{"formula": "LaAlN₂", "sg": "P4/nmm", "xc": "r2SCAN+rVV10", "average volume per atom [Å3/atom]": 13.1}
{"formula": "Rb₂Ag₂CrS₄", "sg": "Ibam", "xc": "r2SCAN+rVV10", "average volume per atom [Å3/atom]": 24.2}
{"formula": "potassium tetraiodozincate", "sg": "P2₁/m", "xc": "r2SCAN+rVV10", "average volume per atom [Å3/atom]": 39.9}
{"formula": "copper thiochromite", "sg": "Cm", "expt.": "CuCr2S4 (Fd-3m): volume 16.86 Å³/atom (diffraction)", "xc": "PBE", "average volume per atom [Å3/atom]": 16.3}
{"formula": "CaEu(CO₃)₂", "sg": "R3̄", "xc": "r2SCAN", "average volume per atom [Å3/atom]": 13.2}
{"formula": "CuNi₄O₈", "sg": "R3̄m", "xc": "r2SCAN+U", "average volume per atom [Å3/atom]": 10.2}
{"formula": "AgBS₃", "sg": "P2₁/c", "xc": "r2SCAN", "average volume per atom [Å3/atom]": 19.7}
{"formula": "NiO", "sg": "Fm-3m", "expt.": "volume 9.11 Å³/atom (diffraction)", "xc": "r2SCAN+U+rVV10", "average volume per atom [Å3/atom]": 9.1}
{"formula": "BaGa₂GeTe₆", "sg": "P1", "xc": "r2SCAN", "average volume per atom [Å3/atom]": 35.0}
{"formula": "Cu₂Sc₆S₇", "sg": "R3̄", "xc": "PBE", "average volume per atom [Å3/atom]": 17.5}
{"formula": "IrPSe", "sg": "R3", "xc": "r2SCAN", "average volume per atom [Å3/atom]": 16.5}
{"formula": "PbMgF6", "sg": "R-3", "expt.": "volume 13.88 Å³/atom (diffraction)", "xc": "r2SCAN+U", "average volume per atom [Å3/atom]": 13.8}
{"formula": "I₆BrCl", "sg": "P1", "xc": "r2SCAN+D4", "average volume per atom [Å3/atom]": 40.1}
{"formula": "VFe₂Co", "sg": "Fm3̄m", "xc": "PBE", "average volume per atom [Å3/atom]": 11.7}
{"formula": "CaLa₂ZrO₆", "sg": "Ibca", "xc": "r2SCAN", "average volume per atom [Å3/atom]": 16.1}
{"formula": "KTlLu₂O₄", "sg": "R3̄m", "xc": "PBE", "average volume per atom [Å3/atom]": 16.1}
{"formula": "copper(I) borate", "sg": "R32", "xc": "r2SCAN", "average volume per atom [Å3/atom]": 10.2}
{"formula": "Ni₂BeAs", "sg": "Pmmn", "xc": "PBE", "average volume per atom [Å3/atom]": 11.1}
{"formula": "RbAg₂NbO₄", "sg": "I4̄2m", "xc": "HSE06", "average volume per atom [Å3/atom]": 17.4}
{"formula": "MgTiCu2", "sg": "Fm-3m", "xc": "r2SCAN", "average volume per atom [Å3/atom]": 14.4}
{"formula": "KBaAs", "sg": "P6₃/mmc", "xc": "optB86b-vdW", "average volume per atom [Å3/atom]": 32.5}
{"formula": "Na₃LiSn₂O₆", "sg": "C2/m", "xc": "r2SCANh", "average volume per atom [Å3/atom]": 11.4}
{"formula": "Ca₃Mn₂B₁₀", "sg": "P2/m", "case": "no spin", "xc": "r2SCAN", "average volume per atom [Å3/atom]": 10.1}
{"formula": "Ta₂MoB₂", "sg": "P4/mbm", "xc": "PBE", "average volume per atom [Å3/atom]": 12.2}
{"formula": "HoAu3", "sg": "Pmmn", "expt.": "volume 19.13 Å³/atom (diffraction)", "xc": "r2SCAN", "average volume per atom [Å3/atom]": 19.5}
{"formula": "MnRuBr₆", "sg": "R3̄", "xc": "r2SCAN+U+rVV10", "average volume per atom [Å3/atom]": 25.4}
{"formula": "NiBe3Al2", "sg": "Cmcm", "xc": "r2SCAN", "average volume per atom [Å3/atom]": 10.3}
{"formula": "SrZnSn", "sg": "P6₃/mmc", "xc": "PBE", "average volume per atom [Å3/atom]": 28.7}
{"formula": "antimonselite (antimony selenide)", "expt.": "volume 27.09 Å³/atom (diffraction)", "xc": "r2SCAN+rVV10", "average volume per atom [Å3/atom]": 27.8}
{"formula": "Th(SO₄)₂", "sg": "I4/m", "xc": "r2SCAN+rVV10", "average volume per atom [Å3/atom]": 15.1}
{"formula": "La₄BiO₄Br", "sg": "C2/m", "xc": "r2SCAN+rVV10", "average volume per atom [Å3/atom]": 22.2}
{"formula": "KCr₂F₆", "sg": "I4̄m2", "xc": "r2SCAN+U+rVV10", "average volume per atom [Å3/atom]": 14.1}